Calculated properties

## Zn2GeSiN4 (P21)
HSE06@PBE results
calculated band gap: 4.18 eV

## TiSrN2 (P4/nmm), at 10 GPa
HSE06 results
calculated band gap: 1.76 eV
measured: TiSrN2 (P4/nmm) at ambient pressure: band gap 1.63 eV (polycrystal, optical absorption edge)

## In6GaPAs6 (R3m)
r2SCAN results
calculated band gap: 0.00 eV

## AlGa3N4 (Pm), Pm ordered phase, 42% dissimilar pairs
HSE06@PBE results
calculated band gap: 3.75 eV
measured: Al0.25Ga0.75N (alloy, amorphous): optical gap 4.1 eV (film, from transmission cutoff near 300 nm, UV-visible transmission)

## ZrHfS4, ultrathin sheet, uniaxially strained in-plane by +2%, normal to a shortest lattice vector
WC+SOC results
calculated band gap: 1.12 eV

## AlCu2Sb (Pmn21), +3% [001] uniaxial strain, lateral dimensions fixed
PBE results
calculated band gap: 0.00 eV

## NbO2 (I41/amd), +1.5% uniaxial strain along [001]
PBEsol results
calculated band gap: 0.00 eV
measured: unstrained NbO2 (I41/a): band gap 0.88 eV

## beta-PbCsI3, under biaxial strain of +2% in the (001) plane, other dimensions fixed
PBE results
calculated band gap: 1.69 eV